Simulation summary

We ran r2SCAN+rVV10 on the (1 1 0) surface plane of C [Fd3̄m, no. 227] (d_slab = 11.4 Å, hydrogen termination) and found that its ionization energy is 3.10 eV.

We ran LDA on a nanosheet of sudovikovite (PtSe₂) (thickness of 2 layers) and found that its ionization energy is 4.97 eV.

We ran HSE06 on the (112̄0) surface plane of ordered AlP₀.₅As₀.₅ [R3m, no. 160] (5.9 Å thick film) and found that its ionization energy is 5.91 eV.

When the (112̄0) surface plane of ordered In₀.₇₅Al₀.₂₅P [P3m1, no. 156] (10.2 Å thick film) is calculated with HSE06@PBE, the ionization energy is 5.78 eV.

We ran LDA on a nanosheet of ScSb₃Se₂Te₄ [Pm, no. 6] (thickness of 2 layers) (remark: doubtful) and found that its ionization energy is 5.48 eV.

We ran PBEsol+D3(BJ) on a neutral S antisite on the Sn site in a sheet of SnS₂ (36-site supercell) and found that its ionization energy is 6.70 eV.

When a (010)-oriented film of ordered Sc₀.₅In₀.₅N (~8 Å thick ({110} of the parent cubic lattice)) is calculated with HSE06, the ionization energy is 4.54 eV.

When a nanosheet of ordered GaSe₀.₅S₀.₅ is calculated with HSE06, the ionization energy is 6.44 eV.

When a nanosheet of ZnSn₃O₄ [I4mm, no. 107] (thickness of 2 layers) is calculated with PBE0@PBE (remark: doubtful), the ionization energy is 5.95 eV.

We ran LDA on a nanosheet of ordered GeS₀.₅Se₀.₅ and found that its ionization energy is 4.72 eV.

When the (112̄0) surface plane of ordered In₀.₅Al₀.₅Sb [P3m1, no. 156] (4.5 Å thick film) is calculated with PBEsol, the ionization energy is 5.21 eV.

When the (100) surface of rutile SnO2 [P42/mnm] (7.2 Å film) is calculated with HSE06@PBE, the ionization energy is 9.16 eV. Measurements on SnO2 (rutile, P42/mnm) find an ionisation energy of 8.5 eV.

When a nanosheet of β-GaSe (thickness of 2 layers) is calculated with PBE0@PBE, the ionization energy is 6.21 eV. Experiment gives GaSe (phase not stated) an ionisation energy of 5.4 eV.

We ran PBE on the (0 1 0) surface plane of AlAuAsBr [Cc, no. 9] (22.8 Å thick film) and found that its ionization energy is 5.24 eV.

We ran HSE06 on the (0 0 1) surface plane of open-framework Si (Si24) (d_slab = 6.3 Å, hydrogen termination) and found that its ionization energy is 4.88 eV.

When the (112̄0) surface plane of ordered Ge₀.₂₅Si₀.₇₅ [P3m1, no. 156] (d_slab = 7.7 Å, hydrogen termination) is calculated with HSE06@PBE, the ionization energy is 5.21 eV.

We ran r2SCAN on the (0 0 1) surface plane of rutile GeO₂ (4.3 Å thick film) and found that its ionization energy is 7.21 eV.

When a nanosheet of Sb₂SSeTe [R3m, no. 160] (layer number N = 1) is calculated with HSE03 (remark: doubtful), the ionization energy is 5.75 eV.

We ran PBEsol on a nanosheet of Sn₄MgGeO₆ (remark: doubtful) and found that its ionization energy is 5.31 eV.

When a nanosheet of 2H-GaS (thickness of 2 layers) is calculated with LDA, the ionization energy is 6.17 eV. In the lab, GaS (P63/mmc) shows an ionisation energy of 6.5 eV.

When the (0 1 0) surface plane of ordered In₀.₅Ga₀.₅As₀.₅Sb₀.₅ [Pmm2, no. 25] (11.0 Å thick film) is calculated with PBE, the ionization energy is 4.40 eV.

When a nanosheet of BiCaS₂F is calculated with r2SCAN+D3(BJ), the ionization energy is 5.04 eV.

We ran HSE06@PBE on a nanosheet of ordered W₀.₅Mo₀.₅Te₂ [Pmma, no. 51] (layer number N = 1) and found that its ionization energy is 4.87 eV.

When the (112̄0) surface plane of Al₂O₃ [R3̄, no. 148] (9.6 Å thick film) is calculated with PBE, the ionization energy is 7.30 eV.

We ran HSE06 on the (112̄0) surface plane of ZnHg₂S₂Se [P3m1, no. 156] (6.2 Å thick film) and found that its ionization energy is 6.26 eV.

When the (112̄0) surface plane of ordered Cd₀.₅Hg₀.₅BeS₂ [P3m1, no. 156] (3.7 Å thick film) is calculated with PBE0@PBE, the ionization energy is 7.11 eV.

We ran HSE06 on the (1 1 0) surface plane of chalcopyrite InAgSe₂ [I4̄2d, no. 122] (8.8 Å thick film) and found that its ionization energy is 6.24 eV.

We ran PBEsol on the (1 0 0) surface plane of Sc₂S₂Se [I4̄m2, no. 119] (11.3 Å thick film) and found that its ionization energy is 5.70 eV.

When the (0 1 0) surface plane of NiFeB₂ [P2₁/m, no. 11] (7.5 Å thick film) is calculated with PBEsol (remark: doubtful), the ionization energy is 5.35 eV.

We ran HSE06 on a nanosheet of Bi₃SbSe₃Te₃ (remark: doubtful) and found that its ionization energy is 5.69 eV.

When the (0 1 0) surface plane of ordered Ge₀.₂₅Si₀.₇₅O₂ [Cmmm, no. 65] (9.1 Å thick film) is calculated with HSE06@PBE, the ionization energy is 8.93 eV.

We ran PBE on the (110) surface of InN [F-43m] (3.5 Å film) and found that its ionization energy is 5.40 eV.